1. ordered Mg0.75Cd0.25O (No. 221): DFT (PBEsol) theoretical electronic band gap 1.06 eV
2. 2H-tungsten diselenide: PBE0@PBE theoretical electronic band gap 1.91 eV; vs lab value: band gap 1.32 eV (layered bulk crystal, scanning tunnelling spectroscopy)
3. NdSn2Pb (P4/mmm): DFT (PBE) ΔEf -0.49 eV/atom
4. ZnMgSi2O6 (No. 8), +1% axial strain in the [010] direction: DFT (PBEsol) theoretical lowest direct bandgap 3.364 eV
5. MoSnS3Se (No. 156): DFT-LDA ΔEf -0.47 eV/atom
6. Zn7S4Se3 (R3m), R3m order with 14% unlike pairs: SevenNet-0+D3(BJ) (machine-learned potential) volume 20.8 A^3/atom
7. rock-salt zirconium nitride (No. 225): DFT (PBEsol) crystallographic density Dx 7.410 g/cm³, ⟨dNN⟩ 2.276 angstrom, unit-cell parameter a 4.552 angstrom, ⟨d⟩ from the Zr site to its 6 NNs 2.276 angstrom; vs lab value: density 7.3 g/cm³ (cubic, 293 K), a = 4.56 Å (NaCl type)
8. Co2Ni3Si10 (I4/mmm), -2.25% biaxial strain in the (001) plane, other dimensions held: DFT (PBEsol) ⟨dNN⟩ 2.266 angstrom, shortest Si–X distance (X in the first shell) 2.256 angstrom, longest Si–neighbour distance in the first coordination sphere 2.706 angstrom
9. rutile niobium dioxide: DFT (PBEsol) DOS within ~0.2 eV of EF 0.497 states/eV per atom
10. PbSi5N8 (No. 6): DFT (PBE) electron effective mass m* 0.56 m_0
11. Ti2ZrHfO8 (No. 21), +1% axial strain in the [010] direction: LAK theoretical lowest direct bandgap 2.872 eV
12. MoReTe4 (Cm), -1% uniaxial strain along [010]: PBE+D3(BJ) DOS within ~0.2 eV of EF 0.414 states/eV per atom, strain energy Es 0.734 meV/atom, longitudinal stress in uniaxial tension (+) or compression (−) -1.085 GPa